Computed values

Q: What does r²SCAN give for the (100) face of testibiopalladite (PdSbTe)?
A: The work function φ is 4.71 eV.

Task: estimate the r²SCAN result for the (0001) face of Hf₄Ru₅In (space group R3̄m).
Answer: work function φ 4.30 eV

Q: What does r²SCAN give for the (011̄2) face of Ag₃In₂ (space group P3̄m1)?
A: The work function φ is 4.38 eV.

Q: What does RPBE give for the (110) face of Ni₅B₂ (space group C2/c) (spin polarization neglected)?
A: The work function φ is 4.49 eV.

Q: What does r²SCAN give for the (001) face of Sr₃Ga₄ (space group Immm)?
A: The work function φ is 2.54 eV.

Task: estimate the r²SCAN result for the (211) face of TaMoB (space group P4/mbm).
Answer: work function φ 4.44 eV

Q: What does GGA-PBEsol give for the (10-14) surface of UZrC2 (space group R-3m)?
A: The work function φ is 2.70 eV.

Task: estimate the r²SCAN result for the (310) surface of Mo3Ir (space group Pm-3n).
Answer: work function φ 4.40 eV

Task: estimate the GGA-PBEsol result for the (150) face of Hf₂CuN (space group Cmcm).
Answer: work function φ 3.51 eV

Q: What does r2SCAN+D4 give for the (0001) face of moncheite (PtTe₂)?
A: The work function φ is 4.44 eV.
Experimentally, PtTe2 (1T, P-3m1) has a work function of 4.65 eV (single crystal, (001) face, ultraviolet photoelectron spectroscopy).

Task: estimate the r²SCAN result for the (100) face of α-BaAl₂Ge₂.
Answer: work function φ 2.49 eV

Task: estimate the r²SCAN result for the (123) face of Ca₆Pd₅ (space group Immm).
Answer: work function φ 2.90 eV

Q: What does r²SCAN give for the (110) face of rock-salt InAs?
A: The work function φ is 4.51 eV.
Experimentally, InAs (F-43m) has a work function of 4.9 eV (single crystal, (110) face, cleaved facet).

Q: What does r²SCAN give for the (21̄1̄6) face of Zr₄O (space group R3̄)?
A: The work function φ is 3.71 eV.

Task: estimate the r2SCAN+rVV10 result for the (202̄5) face of SnAs₃ (space group R3̄m).
Answer: work function φ 4.63 eV

Q: What does r²SCAN give for the (011̄5) face of PrMg₂Ni₇Al₂ (space group R3̄m) (spin polarization neglected)?
A: The work function φ is 3.62 eV.

Q: What does r2SCAN+rVV10 give for the (011) face of Pd₂SnBi (space group Pmmn)?
A: The work function φ is 4.49 eV.

Q: What does r²SCAN give for the (213̄1) face of SrPd₃Zn₂ (space group P6/mmm)?
A: The work function φ is 3.68 eV.

Task: estimate the r²SCAN result for the (211) face of inverse perovskite Dy₃InN.
Answer: work function φ 2.91 eV

Q: What does r²SCAN give for the (310) face of NaPt₄Si₄ (space group I422)?
A: The work function φ is 4.20 eV.

Task: estimate the r²SCAN result for the (211) face of B2 IrGa.
Answer: work function φ 4.89 eV

Task: estimate the r²SCAN result for the (211) face of Sr₂Au₃Zn₅ (space group Ibam).
Answer: work function φ 3.53 eV

Q: What does r²SCAN give for the (130) face of YZr₄N₆ (space group Cmcm)?
A: The work function φ is 2.14 eV.

Q: What does r2SCAN+rVV10 give for the (130) surface of Zr3CuO (space group Cmcm)?
A: The work function φ is 3.74 eV.